With an optimally tuned hybrid with spin-orbit coupling, we obtain for orthorhombic Ba3P3O10Cl (Pca21, no. 29) (on the r2SCAN structure) a theoretical minimum direct energy gap of 8.86 eV.

With B3LYP, we obtain for wurtzite CuH a lattice constant a of 2.907 Å and a c-axis length of 4.677 Å. In experiments on it, a = 2.89, c = 4.61 Å (wurtzite, X-ray and neutron diffraction).

With r2SCAN, we obtain for erlichmanite (OsS2) a formation energy from the elements of -0.5 eV/atom. In the lab, OsS2 (Pa-3) shows a formation enthalpy of -145 kJ/mol (cubic, 298 K).

With HSE06+D3, we obtain for tetragonal silver indium telluride (AgInTe2) (I-42d, no. 122) a formation energy from the elements of -0.3 eV/atom. When it is measured, the formation enthalpy is -115 kJ/mol, or -0.298 eV per atom (at 298 K, by electromotive force measurements).

With r²SCAN+rVV10, we obtain for monoclinic Ca4LaO(BO3)3 (Cm, no. 8) an isotropic shear modulus of 41.1 GPa, a tensile modulus (isotropic) of 109 GPa, an orientation-averaged Poisson's ratio of 0.328, a single-crystal elastic constant C11 of 161 GPa, a single-crystal elastic constant C12 of 71.9 GPa and a single-crystal elastic constant C13 of 88.5 GPa.

With r²SCAN+rVV10, harmonic, we obtain for tetragonal WOCl4 (I4, no. 79) a maximum Gamma-point phonon wavenumber with the LO-TO correction of 918 cm⁻¹.

With r²SCAN+rVV10, we obtain for NaCl-type AgF an average volume per atom of 15 A^3/atom. Experiment gives it a volume of 14.89 Å³/atom (diffraction).

With rVV10, we obtain for α-BiB3O6 (C2) a theoretical minimum direct energy gap of 3.88 eV.

Calculations on monoclinic CsSbS2 (P21/c, no. 14) with HSE06, corrected for spin-orbit coupling yield a theoretical minimum direct energy gap of 2.75 eV.

Calculations on Nd3Te4 (I-43d) with LAK yield an average volume per atom of 33 A^3/atom. When it is measured, the volume is 29.95 Å³/atom (diffraction).

With G0W0@r²SCAN, we obtain for defect stannite HgIn2Te4 (on the r2SCAN+rVV10 structure) a theoretical energy gap of 1.4 eV. In experiments on HgIn2Te4 (I-42m), the band gap is 0.9 eV (defect stannite, single crystal, 300 K, direct, E perpendicular to c, electroreflectance).

With PBE, we obtain for orthorhombic Fe7C3 (Pnma, no. 62) a lattice constant a of 4.514 Å, a unit-cell parameter b of 6.849 Å and a c-axis length of 11.719 Å. In experiments on Fe7C3 (Pnma), a = 4.537, b = 6.892, c = 11.913 Å (diffraction, on the paper's own axes).

Calculations on Ba(IO3)2·H2O (C2/c) with optB88-vdW yield an average volume per atom of 15 A^3/atom. As measured, it has a volume of 14.91 Å³/atom (diffraction).

With HSE06+D3, we obtain for tetragonal strontium oxide (SrO2) (I4/mmm, no. 139) a theoretical energy gap of 4.5 eV.

With PET-OMat, Reuss's bound at 300 K, on a structure that the potential relaxed and DFT didn't, we obtain for skutterudite CeOs4P12 an incompressibility of 165 GPa. Measurements on it find a bulk modulus of 150 GPa (filled skutterudite, LaFe4P12 type, x-ray diffraction).

With HSE06, we obtain for monoclinic molybdenum fluoride (MoF5) (C2/m, no. 12) (remark: it relaxed far from the starting structure) a magnetic moment of 0.0 μB per atom.